DFT results

When PtAl4 (I4/mmm) is calculated with DFT-r2SCAN, the mean density of states in a window of roughly ±0.2 eV centred on E_F is 0.361 states/eV per atom, the Voigt–Reuss–Hill shear modulus is 56.73 GPa, the aggregate Young's modulus Y (VRH) is 146.8 GPa, the single-crystal elastic constant C11 is 178.6 GPa, the single-crystal elastic constant C12 is 102.9 GPa and the single-crystal elastic constant C13 is 70.70 GPa.

When ordered Mg₀.₂₅Cd₀.₇₅Ag (Im-3m, #229) is calculated with DFT-PBEsol, the formation energy is -0.12 eV/atom.

When Pb₂NH (R-3m, #166) is calculated with PET-OMAD-S (machine-learned potential), the mean atomic volume is 17.2 Å³/atom.

We ran DFT-PBEsol on B2 ZrRu (Pm-3m) (at 4 GPa) and found that its mean atomic volume is 16.6 Å³/atom. Experiment gives ZrRu (Pm-3m) at ambient pressure a volume of 17.16 Å³/atom (diffraction).

We ran DFT (LDA) on L11 NiCu (R-3m, #166) and found that its net magnetic moment μ is 0.00 Bohr magnetons per atom.

We ran DFT-HSE06 on ferroselite (FeSe₂) (-2.4% biaxial strain in the (100) plane) and found that its calculated E_gap is 1.39 eV. As measured, unstrained FeSe2 (orthorhombic, Pnnm) has a band gap of 1.0 eV.

We ran DFT-r2SCAN on WCSi (I4mm) and found that its calculated E_gap is 0.00 eV.

When Mo₃Ag (Pm-3m, #221) is calculated with DFT-r2SCAN, the single-crystal elastic constant C44 is 161.1 GPa, the isotropically averaged Drude plasma energy is 6.752 eV, the orientation-averaged ρλ product is 7.809 10⁻¹⁶ Ω m², the polycrystalline Poisson's ratio ν (Hill average) is 0.325, the v_L (polycrystal) is 5.869 km s⁻¹ and the transverse elastic wave velocity in the polycrystal is 2.991 km s⁻¹.